Simulation summary

When EuTiO3 [Pm-3m] is calculated with RPBE, the compression modulus is 162 GPa. As measured, it has a bulk modulus of 180.9 GPa (cubic perovskite, powder, 300 K, high-pressure x-ray diffraction).
We ran HSE06+D3, Reuss's bound, as under hydrostatic pressure on PbAlO(BO3) [Pnma, No. 62] and found that its compression modulus is 86 GPa.
When cubic Laves phase CeAl2 is calculated with revPBE+D3, the compression modulus is 80 GPa. Measurements on CeAl2 (Fd-3m) find a bulk modulus of 69 GPa.
When CsCl-type TlBr [Pm-3m] is calculated with BLYP, the compression modulus is 16 GPa. In experiments on TlBr (Pm-3m), the bulk modulus is 22.4 GPa.
When PdCrO2 delafossite is calculated with PBE+U, Reuss's bound, as under hydrostatic pressure, the compression modulus is 157 GPa.
When filled skutterudite CeFe4P12 [Im-3, No. 204] is calculated with rev-vdW-DF2, the compression modulus is 163 GPa. Experimentally, it has a bulk modulus of 162 GPa (filled skutterudite, high-pressure X-ray diffraction).
When fcc Ca is calculated with HSE06, the compression modulus is 17 GPa. Experimentally, it has a bulk modulus of 17.6 GPa.
When smithsonite (ZnCO3) [R-3c] is calculated with AM05, the compression modulus is 124 GPa. Measurements on ZnCO3 (R-3c) find a bulk modulus of 124 GPa (compression equation of state).
We ran PBE on LiSrAlF6 [P-31c, No. 163] and found that its compression modulus is 58 GPa.
When aragonite-type SrCO3 is calculated with HSE06+D3, Reuss's bound, as under hydrostatic pressure, the compression modulus is 63 GPa. Experiment gives it a bulk modulus of 59 GPa (strontianite (aragonite type), single crystal, 298 K, adiabatic, from single-crystal stiffnesses, Brillouin spectroscopy).
We ran revPBE+D3 on C15 NbCr2 [Fd-3m, No. 227] and found that its compression modulus is 248 GPa. Experiment gives it a bulk modulus of 229.4 GPa (experiment quoted from Chu et al. 1995).
We ran PBEsol on modified-fluorite RuO2 and found that its compression modulus is 314 GPa. As measured, it has a bulk modulus of 399 GPa (cubic Pa-3).
We ran LAK on DyVO4 [I4_1/amd, No. 141] and found that its compression modulus is 142 GPa. When DyVO4 (I41/amd) is measured, the bulk modulus is 140 GPa (from the elastic constants).
When FeV2O4 [Fd-3m] is calculated with PBEsol, the compression modulus is 192 GPa.
When Be4Si2O7(OH)2 [Cmc21] is calculated with r2SCAN+rVV10, Reuss's bound, as under hydrostatic pressure, the compression modulus is 73 GPa. As measured, it has a bulk modulus of 70 GPa (bertrandite, single crystal, isothermal, static compression).
When BaB6 [Pm-3m, No. 221] is calculated with PBE+D3, the compression modulus is 152 GPa.
We ran LDA on CaSnO3 [Pnma] and found that its compression modulus is 171 GPa. Experimentally, CaSnO3 (Pnma) has a bulk modulus of 167.2 GPa (powder, ultrasonic interferometry).
We ran vdW-DF-cx on cubic GaP and found that its compression modulus is 82 GPa. In experiments on GaP (F-43m), the bulk modulus is 88 GPa (293 K).
When A15 Mo3Si [Pm-3n] is calculated with r2SCAN+rVV10, the compression modulus is 270 GPa.
When GdAlO3 perovskite is calculated with LDA, the compression modulus is 211 GPa. In experiments on GdAlO3 (Pnma), the bulk modulus is 203 GPa (perovskite, adiabatic aggregate value).
We ran r2SCAN, Reuss's bound, as under hydrostatic pressure on rhombohedral Sb2Te3 [R-3m] and found that its compression modulus is 12 GPa. When Sb2Te3 (R-3m) is measured, the bulk modulus is 40 GPa (equation of state with B' = 4.0).
We ran PBE on Be4B [P4/nmm, No. 129] and found that its compression modulus is 139 GPa. Experiment gives Be4B (P4/nmm) a bulk modulus of 132 GPa (ceramic, contains BeO and BeB2 impurities, some porosity).
We ran vdW-DF2 on α-quartz-type GaAsO4 [P3121] and found that its compression modulus is 38 GPa.
When AlB2-type MgB2 [P6/mmm, No. 191] is calculated with r2SCAN+rVV10, the compression modulus is 154 GPa. Measurements on MgB2 (P6/mmm) find a bulk modulus of 151 GPa.